InCdSbTe [R3m, no. 160]
functional: r2SCAN+rVV10
minimum Grüneisen parameter of zone-center modes above 50 cm⁻¹: 0.76
mode Grüneisen parameter of the highest-frequency zone-center phonon: 1.38
pressure derivative of the highest Raman-active phonon frequency: 5.70 cm⁻¹ per GPa
pressure derivative of the highest zone-centre vibrational frequency: 5.70 cm⁻¹ per GPa
maximum zone-center phonon frequency without the nonanalytic correction: 182 cm⁻¹
bulk modulus B under hydrostatic conditions: 44 GPa

Co₃W(101̄0) slab [P6̄m2, no. 187]
functional: r²SCAN
specific surface energy: 2.0 J m-2

Lu2Mn2O7 [Fd-3m]
functional: HSE
calculated electronic band gap: 2.8 eV

VF₂ [P4₂/mnm, no. 136]
functional: r2SCAN+rVV10
cell volume per atom: 12 Å³/atom
measured: volume = 12.44 Å³/atom (diffraction)

CoSb2-type IrN₂
functional: HSE
largest eigenvalue of the κ_l tensor at 300 K (HSE06 + BTE): 199.49 W/mK

orthorhombic SiAs₂
functional: r2SCAN+D4 with independent particles and HSE06's gap, where absorption reaches 1 per μm
remark: by direct transitions alone, 0.31 eV above the indirect gap
photon energy at which the absorption coefficient reaches 1 μm⁻¹: 1.86 eV

GaSb₃Se₆ [P2₁/m, no. 11]
functional: r2SCAN+rVV10
net spin moment: 0.0 Bohr magnetons per atom

Al₂InN₃ [P6₃mc, no. 186]
functional: at 0 K, r2SCAN
max. clamped EO coefficient r_ij: 1.18 pm/V
maximum clamped electro-optic figure of merit n³r: 14.5 pm/V
maximum clamped EO figure of merit n³r/ε_r (ε_r in the field direction): 1.47 pm/V

Ti2ON2 [P1], (010) surface
functional: r²SCAN
specific surface energy: 1.4 J m-2

Sc2ZnS [P63/mmc]
functional: r²SCAN
cell volume per atom: 19 Å³/atom

PbBrCl [Pnma, no. 62]
functional: DD-r2SCANH with spin-orbit coupling
calculated electronic band gap: 4.3 eV

Ag₂Mg₁₀Ba [Fmmm, no. 69]
functional: r2SCAN with the coupling to phonons
γ (r2SCAN, with SOC correction if any): 22.75 mJ/(mol K²)

Er6BeS5 [C2/m]
functional: r²SCAN
lowest principal value of ρ_e-ph at 300 K from the r2SCAN functional: 26.68 μΩ·cm

RuAs4 [C2221]
functional: HSE
calculated direct band gap: 1.29 eV

NiRh3 [P63/mmc]
functional: r²SCAN
crystal density: 11.58 g/cm3
energy above the convex hull of competing phases: 25 meV atom⁻¹
atomisation energy per atom: 5.22 eV atom⁻¹
density of states at the Fermi level: 0.95 per eV per atom

Bi₂Pt₃Se₂ [I2₁3, no. 199]
functional: r²SCAN
elastic shear modulus: 15 GPa
Young modulus: 41 GPa

Zr2Te3 [R-3]
functional: isotropic Eliashberg theory in PBEsol
isotropic Eliashberg T_c: 0.5 K

IrTe₆Br₃ [R3̄c, no. 167]
functional: HSE06+D3
E_f: -0.3 eV atom⁻¹

Ti₂Si [I4/mcm, no. 140]
functional: r2SCAN, for the best-conducting or the mean polarisation
remark: above a zero of ε1 at 2.39 eV that is too damped to count
energy of the lowest-lying plasmon mode for the most conducting or the mean polarization: 18.27 eV

CuSc₃(110) slab [Pnma, no. 62]
functional: r²SCAN
electron work function: 3.5 eV

Ca₂Si₂As₃P [C2, no. 5]
functional: r2SCANh
calculated direct band gap: 2.27 eV
calculated energy gap including spin-orbit interaction: 1.84 eV
crystal density: 3.47 g/cm3
energy above the convex hull of competing phases: 62 meV atom⁻¹

InCu₂Te₃ [Cc, no. 9]
functional: HSE
calculated electronic band gap: 0.0 eV

rucklidgeite (Bi₂PbTe₄), temperature: 600, bands: hse06, carriers: holes, doping: 19
functional: r2SCAN's bands fitted to HSE06's (with spin-orbit coupling)
band-gap energy of the bands employed, from HSE06 with spin-orbit coupling (SOC): 0.18 eV

Cr [Im-3m], no spin
functional: r²SCAN
crystal density: 7.62 g/cm3
atomisation energy per atom: 3.21 eV atom⁻¹
density of states at the Fermi level: 0.583 per eV per atom
measured: Cr (Im-3m): density = 7.19 g/cm³ (at STP), cohesive energy = 4.1 eV per atom (0 K)